DFT results

NaAuBr<sub>4</sub> [P-1] was studied in HSE06 hybrid DFT, where its calculated band gap equals 1.9 eV.
EuIr<sub>2</sub>GeAs [P4/nmm] was studied in r2SCAN meta-GGA, where its bulk modulus equals 106 GPa.
VPS<sub>3</sub> [C2/m] was studied in r2SCAN+rVV10, where its largest atomic magnetic moment equals 2.23 μB, its μ_0M_s equals 0.00 T and its energy gain of the FM state over the most stable alternative spin configuration equals -283 meV per magnetic atom.
K<sub>2</sub>Fe(SO<sub>4</sub>)F<sub>2</sub> [P-1] was studied in r2SCAN+U, where its V/N equals 16 Å³ per atom.
Within r2SCAN meta-GGA, V2Fe3IrBe2 [Pn-3m] is found to have a largest atomic magnetic moment of 0.59 μB, a μ_0M_s of 0.12 T and a modulus of the electron spin polarization P(E<sub>F</sub>) of 87 %.
Within r2SCAN meta-GGA, Rb<sub>2</sub>TcOF<sub>4</sub> [Immm] is found to have a V/N of 20 Å³ per atom.
Experiment gives TaGa3 (I4/mmm) a volume of 16.05 Å³/atom (diffraction). TaGa<sub>3</sub> [I4/mmm] was studied in GGA-PBE, where its V/N equals 16 Å³ per atom.
Within r2SCAN+U, Be2CrF6 [P-1] is found to have a formation energy of -3.2 eV/atom.
LiNiGe<sub>2</sub> [Cmcm] was studied in GGA-PBE, where its formation energy equals -0.3 eV/atom.
CrNpS3 [Pnma] was studied in r2SCAN meta-GGA, where its formation energy equals -1.6 eV/atom.
GdAsO<sub>4</sub> [Cmcm] was studied in GGA-PBE, where its crystal density equals 5.25 g/cm³, its decomposition energy ΔE<sub>d</sub> (compound minus competing phases) equals 79 meV/atom and its cohesive energy E<sub>c</sub> equals 5.45 eV/atom.
Within GGA-PBE, YCu<sub>2</sub> [Imma] is found to have a formation energy of -0.3 eV/atom.